First-principles data

At the DFT-r2SCAN level, WMoRuCu (space group Pmm2) shows a volume per atom of 14.2 Å3/atom.

At the mBEEF level, Rb5AgSOTe (space group P4mm) (remark: doubtful) shows a directionally averaged hole effective mass (harmonic mean) of 2.934 mₑ.

At the evGW0@PBEsol level, chalcopyrite ZnSiAs2 (space group I-42d) (at 1.5 GPa) shows a calculated direct band gap of 1.411 eV. As measured, ZnSiAs2 (chalcopyrite, I-42d) at ambient pressure has a smallest direct gap of 2.13 eV (300 K, A transition, pseudodirect material).

According to MS2, GaAl5SbAs5 (space group #156) has a directionally averaged hole effective mass (harmonic mean) of 0.305 mₑ.

According to SCAN, Nb6PdPt (space group #200) (remark: doubtful: it includes the strain energy of another functional's geometry) has a heat of formation of -0.41 eV per atom.

At the DFT-HSE06 level, Hf3N4 (space group #62) shows a calculated band gap Eg of 1.95 eV. As measured, Hf3N4 (I-43d) has a band gap of 1.8 eV (at an unstated temperature, by x-ray absorption and emission).

At the DFT-HSE06 level, Zn3V2O8 (space group #64) shows a calculated band gap Eg of 4.51 eV. In experiments on it, the band gap is 2.96 eV (powder, UV-vis absorption edge with integrating sphere).

At the DFT-r2SCAN level, AgRbBi2S4 (space group #5) shows a volume per atom of 30.5 Å3/atom.

At the MS1 level, Pb2OFI (space group #67) shows a volume per atom of 24.4 Å3/atom.

At the DFT-HSE06 level, trigonal BaSi2 (space group #164) (under 1 GPa) shows a DOS near EF (about ±0.2 eV) of 0.190 states/eV per atom and an average Fermi velocity of 6.823 10⁵ m/s.

At the DFT-HSE06 level, Ba2Sr3Pd (space group #71) (under biaxial strain of -2.4% in the (001) plane, other dimensions fixed) shows a DOS near EF (about ±0.2 eV) of 0.748 states/eV per atom, an E_strain of 6.839 meV/atom and an average in-plane stress (tensile positive) of -0.923 GPa.

At the r2SCAN+rVV10 level, L12 Ni3Si (sheared by +2.25% between the [110] and [001] axes) shows a DOS near EF (about ±0.2 eV) of 0.540 states/eV per atom, an average Fermi velocity of 1.597 10⁵ m/s, an E_strain of 2.519 meV/atom and a shear stress τ of 3.483 GPa.

At the PET-MAD-S 1.6 (machine-learned potential) level, Sn2HfGeN4 (space group #8) shows a G_VRH of 52.03 GPa, an isotropic Young's modulus in the Voigt–Reuss–Hill (VRH) scheme of 132.8 GPa, an isotropic Poisson ratio (VRH) of 0.276, a speed of sound (longitudinal, polycrystalline) of 4.776 km s⁻¹, an aggregate shear-wave velocity VS of 2.656 km s⁻¹ and a Debye temperature from elastic constants of 354.5 K.

At the SCAN+rVV10 level, Sc3ZnAl2 (space group #123) ((110) biaxial strain, ε = -3%) shows a volume per atom of 17.8 Å3/atom.

At the DFT-r2SCAN level, Sr2LuSbO6 (space group #12) shows a mean bond length between the Sb site and its 6 nearest neighbours of 1.986 angstrom.

According to DFT-PBEsol, In2GaAs2Sb (space group #164) (sheared by +2.25% between the [0001] and [1-100] axes) (remark: doubtful: differences from other cells or methods may come from unequal k-meshes, smearings or other settings) has a ħω_p (directional average) of 6.162 eV and a ρ0λ averaged over transport directions of 12.70 10⁻¹⁶ Ω m².